Calculated properties

We ran r2SCAN on a 2D sheet of Mo$_{2}$Te$_{2}$SeS (remark: doubtful) and found that its E$_{vac}$ − E$_{VBM}$ is 5.35 eV. We ran HSE12 on the (010) facet of CuHgO$_{2}$ [#12] (4.5-Å-thick slab) (remark: doubtful: this k-mesh is coarse for a metal) and found that its E$_{vac}$ − E$_{VBM}$ is 6.10 eV. We ran r²SCAN+rVV10 on a 2D sheet of zirconium diselenide [#186] (1 ML) and found that its E$_{vac}$ − E$_{VBM}$ is 5.99 eV. When ZrSe2 (P-3m1) is measured, the ionisation energy is 6.12 eV (single crystal, (001) face, photoemission). We ran BEEF-vdW on the (100) surface of Sr3SiO [Pnma] (14.1 Å film) and found that its E$_{vac}$ − E$_{VBM}$ is 2.20 eV. When the (010) facet of PbSnSTe [#11] (8.6-Å-thick slab) is calculated with HSE12, the E$_{vac}$ − E$_{VBM}$ is 4.97 eV. When the (11$\bar{2}$0) facet of KScSe$_{2}$ [#160] (9.8-Å-thick slab) is calculated with HSE06, the E$_{vac}$ − E$_{VBM}$ is 4.80 eV. We ran LDA on a 2D sheet of BiSb$_{3}$S$_{3}$Te$_{3}$ [#6] (1 ML) (remark: doubtful) and found that its E$_{vac}$ − E$_{VBM}$ is 5.46 eV. When the (110) facet of hafnium monosulfide [#109] (8.3-Å-thick slab) is calculated with HLE16, the E$_{vac}$ − E$_{VBM}$ is 3.46 eV. We ran PBEsol on the (100) surface of Ag2InBS4 [I-4] (8.3 Å film) and found that its E$_{vac}$ − E$_{VBM}$ is 5.58 eV. When a 2D sheet of Bi$_{2}$Sb$_{4}$Se$_{4}$Te$_{5}$ [#8] (2 ML) is calculated with HSE06+D3(BJ) (remark: doubtful), the E$_{vac}$ − E$_{VBM}$ is 4.96 eV. We ran HSE03 on the (110) surface of SrAuAs [I41md] (7.7 Å film) and found that its E$_{vac}$ − E$_{VBM}$ is 4.00 eV. When the (110) facet of Pb$_{5}$S$_{3}$Se$_{2}$ [#139] (12.0-Å-thick slab) is calculated with r2SCAN, the E$_{vac}$ − E$_{VBM}$ is 4.57 eV. When the (010) facet of iron(II) tantalate [#12] (3.8-Å-thick slab) is calculated with HSE06, the E$_{vac}$ − E$_{VBM}$ is 5.72 eV. We ran SCAN+rVV10 on a 2D sheet of MgSnO$_{2}$ [#25] (2 ML) (remark: doubtful) and found that its E$_{vac}$ − E$_{VBM}$ is 3.99 eV. When the (11$\bar{2}$0) facet of CdHg$_{3}$S$_{2}$Te$_{2}$ [#160] (6.6-Å-thick slab) is calculated with LDA, the E$_{vac}$ − E$_{VBM}$ is 5.46 eV. When a thin (11$\bar{2}$0)-oriented layer of KCuCl$_{2}$ (~10 Å thick, indexed on the ordered crystal's axes) is calculated with r2SCAN, the E$_{vac}$ − E$_{VBM}$ is 5.39 eV. When the (11$\bar{2}$0) facet of Pb$_{3}$Sn$_{2}$Se$_{5}$ [#166] (6.4-Å-thick slab) is calculated with HSE06, the E$_{vac}$ − E$_{VBM}$ is 4.33 eV. We ran vdW-DF2 on the (10$\bar{1}$0) facet of Li$_{3}$LaAs$_{2}$ [#164] (7.5-Å-thick slab) and found that its E$_{vac}$ − E$_{VBM}$ is 4.09 eV. When a sheet of ZrS2 is calculated with r2SCAN, the E$_{vac}$ − E$_{VBM}$ is 6.82 eV. When the (110) facet of ZrNH [#216] (7.0-Å-thick slab) is calculated with r²SCAN+SOC, the E$_{vac}$ − E$_{VBM}$ is 4.51 eV. When a 2D sheet of Bi$_{2}$Sb$_{2}$Se$_{3}$Te$_{3}$ is calculated with TASK, the E$_{vac}$ − E$_{VBM}$ is 5.44 eV. When the (010) facet of LaBiO$_{2}$Se [#11] (8.1-Å-thick slab) is calculated with HSE12s, the E$_{vac}$ − E$_{VBM}$ is 4.81 eV. We ran WC on the (010) facet of InAl$_{2}$P$_{3}$ [#9] (5.9-Å-thick slab) and found that its E$_{vac}$ − E$_{VBM}$ is 5.35 eV. We ran HISS on a 2D sheet of CaTlTeI [#160] (1 ML) (remark: doubtful) and found that its E$_{vac}$ − E$_{VBM}$ is 6.74 eV. We ran HSEsol on the (11$\bar{2}$0) facet of MgCu$_{2}$Se$_{2}$ [#166] (3.9-Å-thick slab) and found that its E$_{vac}$ − E$_{VBM}$ is 5.64 eV. When the (100) surface of CaH4Pt [Immm] (thickness t = 7.7 Å) is calculated with r2SCAN, the E$_{vac}$ − E$_{VBM}$ is 5.61 eV. We ran LDA on the (100) facet of Ca$_{4}$PbTe$_{5}$ [#139] (9.0-Å-thick slab) and found that its E$_{vac}$ − E$_{VBM}$ is 4.77 eV. When a (001) film of Mg2ZnO3 (about 13 Å thick ({100} on the underlying cubic axes), with Cd for the outermost Zn) is calculated with LDA, the E$_{vac}$ − E$_{VBM}$ is 3.51 eV. When the (11$\bar{2}$0) facet of MgCd$_{3}$SeTe$_{3}$ [#156] (11.3-Å-thick slab) is calculated with PBEsol, the E$_{vac}$ − E$_{VBM}$ is 5.50 eV. We ran HSE06 on the (010) facet of AgZnGaTe$_{3}$ [#8] (10.8-Å-thick slab) and found that its E$_{vac}$ − E$_{VBM}$ is 5.62 eV. We ran PBEsol on a thin (11$\bar{2}$0)-oriented layer of Li$_{2}$TlAsI$_{6}$ (approximately 11 Å thick, indexed in the ordered unit cell, with Cl on the outermost I sites) (remark: doubtful: a label or description may not fit the structure that was computed) and found that its E$_{vac}$ − E$_{VBM}$ is 6.15 eV. When the (010) facet of alumina [#15] (5.7-Å-thick slab) is calculated with optB86b-vdW, the E$_{vac}$ − E$_{VBM}$ is 7.16 eV.